With PBE+rVV10L, we obtain for Cd2SeTe (P3m1) an E_form of -0.46 eV per atom. Calculations on Ge2VSbTe5 (P3m1) (+1.6% biaxial strain in the (0001) plane) with LDA yield a magnetization M of 0.23 μB per atom. With r2SCAN+D3(BJ), we obtain for ZrAl2SrO6 (P4/mmm, no. 123) (at 4 gigapascals) a volume of 9.7 Å³ per atom. Calculations on Ag3TlSe2 (C2/m, no. 12) (-2.4% equibiaxial strain in (001)) with PET-OMAD-S (machine-learned potential) yield a strain energy of 4.690 meV per atom and a mean in-plane stress (negative in compression) of -1.411 GPa. With LDA, we obtain for SnZrPb2O6 (I4mm, no. 107) an effective mass of electrons of 0.32 m₀. Calculations on NbTaS5 (Pm, no. 6) with PBEsol yield an electronic density of states near the Fermi level (within about 0.2 eV) of 0.577 states/eV per atom. Calculations on ScYAl2O6 (R32) (at 6 GPa) with PBEsol yield a dilatation ΔV/V of -2.733 %. With PBEsol, we obtain for L21 AlMn2V (remark: doubtful) a ρ of 6.590 g/cm3, a mean distance to the closest neighbouring atom of 2.486 Å, a lattice constant a of 5.742 Å and a mean distance between the manganese site and the 8 closest atoms of 2.486 Å. Measurements on it find a = 5.875 Å (L21). Calculations on rutile MnF2 (P42/mnm, no. 136) with PET-OMat-S (machine-learned potential) yield a volume of 13.8 Å³ per atom. Experiment gives it a volume of 13.10 Å³/atom (diffraction). With PET-OMAD-S (machine-learned potential), we obtain for VNb2Ta2N5 (Imm2, no. 44) (at 2 gigapascals) a volume of 10.1 Å³ per atom. With vdW-DF-C09, we obtain for ZnPbSb4O12 (P-31m, no. 162) a harmonic mean of the directional hole effective masses of 1.458 m₀. With PBE, we obtain for NbHf3O8 (Amm2, no. 38) (+2.25% biaxial strain in (001), no Poisson relaxation) (remark: doubtful) an electronic density of states near the Fermi level (within about 0.4 eV) of 0.297 states/eV per atom. Calculations on Nb2AlScO8 (Cm, no. 8) with r2SCAN yield an effective mass of electrons of 1.16 m₀. Calculations on hexagonal diamond Si with r2SCAN yield a stiffness matrix element C33 of 228.3 GPa, a stiffness matrix element C44 of 53.99 GPa, an isotropic Poisson ratio (VRH) of 0.215, a Vickers hardness (empirical model) of 10.33 GPa, a v_L (polycrystal) of 9.011 km s⁻¹ and a transverse sound velocity v_t of the polycrystalline aggregate of 5.431 km s⁻¹. Measurements on Si (Fd-3m) find a longitudinal speed of sound of 8490 m/s, or 8.49 km/s (typical value) and a transverse speed of sound of 5.41 km/s. Measurements on Si (cubic, Fd-3m) find a Knoop hardness of 1150 kgf/mm² (298 K). Measurements on Si (diamond cubic, Fd-3m) find a Poisson's ratio of 0.28 (300 K, (100) orientation). Calculations on 1T-PtTe2 (-1.5% biaxial strain in (10-10), no Poisson relaxation) with PBEsol yield an electronic density of states near the Fermi level (within about 0.2 eV) of 0.398 states/eV per atom, a Fermi velocity averaged over the Fermi surface of 5.763 10⁵ m/s, a strain energy of 5.372 meV per atom and a mean in-plane stress (negative in compression) of -2.415 GPa. With PBEsol, we obtain for ZrNb5CN5 (P3m1) an E_form of -1.29 eV per atom. Calculations on alpha-Ti (P63/mmc, no. 194) with r2SCAN yield an electronic density of states near the Fermi level (within about 0.2 eV) of 0.810 states/eV per atom. Calculations on TiHfPb2O6 (R3m, no. 160) with r2SCAN (remark: doubtful: it includes the strain energy of another functional's geometry) yield a relative total energy (Imm2 phase taken as zero) of -0.31 meV per atom. With GFN1-xTB (tight binding), we obtain for osbornite (TiN) (+3.6% [110]/[001] shear strain) a lowest zone-center optical phonon frequency (negative if imaginary) of 287.4 1/cm. Calculations on Ca2K3SbO6 (Fddd, no. 70) (under uniaxial strain of -2.4% in the [010] direction) with MACE-MPA-0+D3(BJ) (machine-learned potential) yield a volume of 14.8 Å³ per atom. Calculations on CaK2H2Br2 (P4/mmm, no. 123) with PBE+D3(BJ) yield a lowest zone-center optical phonon frequency (negative if imaginary) of 39.07 1/cm. Calculations on Ru3Ag (Pm-3m, no. 221) (constrained to the Ru3Rh lattice) with PBEsol yield a calculated band gap of 0.00 eV. With PBEsol0, we obtain for MoRb2O4 (C2/m, no. 12) (under uniaxial strain of +2.25% in the [100] direction) a calculated minimum vertical band gap of 6.767 eV. With PBEsol, we obtain for BiAgO2 (R-3m, no. 166) a volume of 14.9 Å³ per atom. Calculations on an ultrathin sheet of InS (uniaxial ΔL/L_0 = -1.5% along the in-plane direction orthogonal to a shortest lattice vector) with TPSS yield a valence band maximum below the vacuum level of 6.49 eV. Calculations on Ga2Co6Mn3Si (I4/mmm, no. 139) with MACE-MPA-0 (machine-learned potential) yield a G_VRH of 95.70 GPa, a VRH Young's modulus of 243.9 GPa, a stiffness matrix element C11 of 343.3 GPa, a stiffness matrix element C12 of 51.56 GPa, a stiffness matrix element C13 of 148.9 GPa and a stiffness matrix element C33 of 234.0 GPa. Calculations on CsRbH2 (P4/mmm) with PET-OMAD-S (machine-learned potential) yield a bulk elastic modulus of 13 GPa. Calculations on 3C-SiC (F-43m) (+3% uniaxial strain along [110]) with PBE yield a low-frequency dielectric constant of 10.5. As measured, unstrained SiC (3C, F-43m) has a static permittivity of 9.7 (298 K). Calculations on PbLi2GeSe4 (I-4, no. 82) with PBE (remark: doubtful: it includes the strain energy of another functional's geometry) yield an E_form of -0.67 eV per atom. With RPBE+D4, we obtain for wurtzite AlN (P63mc, no. 186) (+3.6% [0001]/[1-100] shear strain) (remark: without LO-TO splitting) an ω_max(Γ) of 735 1/cm. Experiment gives AlN (F-43m) a highest zone-centre phonon of 646 cm⁻¹ (film, infrared spectroscopic ellipsometry). With PW91, we obtain for Ta3HfSi4 (Pmma, no. 51) (at 6 gigapascals) a calculated band gap of 0.00 eV. Calculations on a sheet of GaTe with LDA yield a valence band maximum below the vacuum level of 5.11 eV.